scheelite-type calcium molybdenum oxide (No. 88), +3% uniaxial strain parallel to [110] by MGGAC -> calculated band gap 4.1 eV; vs experiment: unstrained CaMoO4 (I41/a): band gap 4.76 eV (single crystal, optical absorption edge)
TiNb2WN4 (P3m1) by r²SCAN+SOC -> calculated band gap 0.0 eV
TaTiW2 (No. 44) by DFT (LDA) -> calculated band gap 0.0 eV
BaGa2O4 (barium gallate) (No. 4), in the SrGa2O4 lattice by DD-r²SCANH -> calculated band gap 6.7 eV
ordered Mg0.75Hg0.25S (No. 215), under 3 GPa by evGW@r²SCAN -> calculated band gap 4.0 eV
GaAlPAs (No. 160), in the InAlPAs lattice by hybrid DFT (HSE06) -> calculated band gap 1.4 eV
PbCu2O3 (No. 65), in the BaCu2O3 lattice by HSE12 -> calculated band gap 0.0 eV
AgLaCu (No. 129) by DFT-PBEsol -> calculated band gap 0.0 eV
Sr2Cu3Ge (R-3m) by optB88-vdW -> calculated band gap 0.0 eV
LaAuSn (No. 194) by hybrid DFT (HSE06) -> calculated band gap 0.0 eV
Mg2PtAg (Fm-3m) by WC -> calculated band gap 0.0 eV
LaLu5Bi2O6 (No. 8) by hybrid DFT (HSE06) -> calculated band gap 0.4 eV
LiO2Cl (Cmcm), at 2 GPa by HSE06+D3 -> calculated band gap 4.5 eV
HgBi2F8 (No. 12) by evGW0@PBEsol -> calculated band gap 5.8 eV
ZnPbSn2P3Sb (No. 1) by SOGGA11-X -> calculated band gap 1.8 eV
ordered CdTe0.25S0.75 (No. 215) by DFT (r2SCAN) -> calculated band gap 1.1 eV
Hf2ZrS2Se4 (No. 12), -3% biaxial strain parallel to (001) by mBJ -> calculated band gap 0.8 eV
Ti2GeO (No. 160) by N12 -> calculated band gap 0.0 eV
Bi3SbS3Te3 (No. 6), -1.6% uniaxial strain parallel to [010] by ωB97X -> calculated band gap 4.8 eV
SnSi5 (I-4m2), -1.5% uniaxial strain along [001] by hybrid DFT (HSE06) -> calculated band gap 0.8 eV
Au2SnSSe2 (No. 36) by hybrid DFT (HSE06) -> calculated band gap 1.9 eV
Cu2InGaSe4 (No. 82) by DFT-PBEsol -> calculated band gap 1.2 eV
Cu2GeS3 (copper germanium sulphide) (No. 157), in the Cu2GeSe3 lattice by hybrid DFT (HSE06) -> calculated band gap 0.0 eV; vs experiment: unstrained Cu2GeS3 (Cc): band gap 1.59 eV (exciton photoluminescence)
BaNb2O6 (barium metaniobate) (No. 12) by hybrid DFT (HSE06) -> calculated band gap 5.1 eV; vs experiment: BaNb2O6 (C2221): band gap 3.77 eV (powder, diffuse reflectance)